DFT results

Within WC, tetragonal ZnPbCd₂Se₄ (No. 121) is found to have a calculated E_gap of 1.00 eV. tetragonal CdSr₄O₅ (No. 139) was studied in WC, where its calculated E_gap equals 1.76 eV. rhombohedral BiMgO₃ (No. 148) was studied in r2SCAN meta-GGA, where its calculated E_gap equals 1.19 eV. When ZnGa2GeN4 (alloy, P63mc) is measured, the band gap is 3.02 eV. ZnGa2GeN4 (I-42m) was studied in HSE06 hybrid DFT, where its calculated E_gap equals 2.99 eV. As measured, Zn0.6Mg0.4O (alloy, wurtzite, P63mc) has an optical gap of 4.35 eV (film, 298 K, approximate, excitonic absorption edge, barrier layers, optical transmittance). tetragonal Zn₃Mg₂O₅ (No. 119) ((001) in-plane biaxial strain of -3%, no out-of-plane cell relaxation) was studied in DD-r2SCANH, where its calculated E_gap equals 4.32 eV. Within DFT (PBEsol), tetragonal SnV₂ (No. 139) (+1% (100) biaxial strain) is found to have a calculated E_gap of 0.00 eV. half-Heusler RhZrSb ((110) in-plane biaxial strain of +1.5%, no out-of-plane cell relaxation) was studied in DD-RSH-CAM, where its calculated E_gap equals 1.23 eV. Within HISS, α-V₂Zn₂O₇ (shear strain of +2.25% between the [010] and [100] directions) is found to have a calculated E_gap of 4.68 eV. orthorhombic WNb (No. 25) was studied in HSE06 hybrid DFT, where its calculated E_gap equals 0.00 eV. Within HSE06 hybrid DFT, monoclinic Pt₄In₅Hf (No. 12) is found to have a calculated E_gap of 0.00 eV. Within HSE06 hybrid DFT, Sr2PdO4 (Cmmm) is found to have a calculated E_gap of 2.45 eV. Experiment gives CdO (Fm-3m) an optical gap of 2.29 eV (polycrystal, direct, Burstein-shifted, electron concentration 0.9 to 1.6e20 cm-3, photocurrent quantum yield spectra). cubic CdO (No. 216) was studied in TPSSh, where its calculated E_gap equals 0.49 eV.